First-principles data

| compound | symmetry | system | functional | remark | computed band gap [eV] | expt. |
|---|---|---|---|---|---|---|
| tin(II) sulfide | - | two-dimensional structure, +3.2% uniaxial strain along the shortest lattice vector | HSE06 | doubtful: the k-points may have missed a band edge, or a crossing of bands | 1.62 | - |
| ordered Sr₀.₅Ca₀.₅TiO₃ | #123 | same cell size and shape as BaCaTi₂O₆ | SCAN | - | 2.22 | - |
| Hg6 O7 Si2 | - | two-dimensional structure | LDA | - | 2.11 | - |
| scheelite lanthanum orthoniobate | - | - | rVV10 | - | 4.11 | LaNbO4 (monoclinic fergusonite, C2/c): band gap = 4.35 eV (powder, UV-vis diffuse reflectance) |
| Cu3TeS3Cl | R3m | -2.4% biaxial strain in the (10-10) plane | PBE+D3(BJ) | - | 0.61 | - |
| rock-salt yttrium monoselenide | - | - | PBEsol | - | 0.00 | band gap = 0 eV (a metal, no gap) |
| petedunnite (CaZnSi₂O₆) | #15 | - | PBE0@PBE | - | 7.10 | - |
| SnGeS2 | P4/nmm | - | HSE06@PBE | - | 0.55 | - |
| ordered GaTe₀.₃₇₅Se₀.₃₇₅S₀.₂₅ | #8 | - | optB86b-vdW | - | 0.59 | - |
| ordered In₀.₅Ga₀.₅O | - | two-dimensional structure | PBE | - | 0.76 | - |
| Fe1 Hf2 Na1 O6 | #38 | - | HSE06 | not the ground state | 2.60 | - |
| PbAs2S4 | Pnma | -0.75% biaxial strain in the (010) plane | PBEsol0 | - | 1.96 | - |